{"compound": "L10 NbIr", "measured": "volume = 15.67 Å³/atom (diffraction)", "method": "r2SCAN meta-GGA", "volume [Å³/atom]": 15.8}
{"compound": "Sn(PO₄)F·H₂O", "space_group": "P2₁/c, No. 14", "method": "r2SCAN meta-GGA", "volume [Å³/atom]": 11.8}
{"compound": "Co2RuAl3", "space_group": "P-3m1", "method": "r2SCAN meta-GGA", "volume [Å³/atom]": 12.0}
{"compound": "Na3CrO4", "space_group": "Pmn21", "method": "r2SCAN meta-GGA", "volume [Å³/atom]": 14.5}
{"compound": "Cu₂SiO₃", "space_group": "P6₃/mmc, No. 194", "method": "HSE06 hybrid DFT", "volume [Å³/atom]": 21.8}
{"compound": "Cs₄KCuO₃", "space_group": "Immm, No. 71", "method": "r2SCAN meta-GGA", "volume [Å³/atom]": 28.2}
{"compound": "Sc₂Zr₃C₃O₃", "space_group": "P2₁/m, No. 11", "method": "r2SCAN meta-GGA", "volume [Å³/atom]": 12.3}
{"compound": "BeGa₂₃Nb₅PO₄₈", "space_group": "P1, No. 1", "method": "r2SCAN meta-GGA", "volume [Å³/atom]": 11.2}
{"compound": "AgPd₂GaSe₄", "space_group": "Pmmn, No. 59", "method": "r2SCAN meta-GGA", "volume [Å³/atom]": 21.1}
{"compound": "Cs₂AgVS₄", "space_group": "Fddd, No. 70", "measured": "volume = 30.87 Å³/atom (diffraction)", "method": "r2SCAN+rVV10", "volume [Å³/atom]": 29.8}
{"compound": "Ca₄ScGaAl₂O₁₀", "space_group": "P2₁/c, No. 14", "method": "HSE06 hybrid DFT", "volume [Å³/atom]": 12.2}
{"compound": "MgCdZnS3", "space_group": "Cc", "method": "r2SCAN+rVV10", "volume [Å³/atom]": 22.1}
{"compound": "Ta6Au2C3", "space_group": "R-3m", "method": "r2SCAN meta-GGA", "volume [Å³/atom]": 14.6}
{"compound": "MnGa₁₅As₁₅Se", "space_group": "Cm, No. 8", "method": "r2SCAN meta-GGA", "volume [Å³/atom]": 23.3}
{"compound": "Ti₅Ru₂O₂", "space_group": "I4/mmm, No. 139", "method": "r2SCAN meta-GGA", "volume [Å³/atom]": 12.5}
{"compound": "FeRhB", "space_group": "Cmcm", "method": "r2SCAN meta-GGA", "volume [Å³/atom]": 10.3}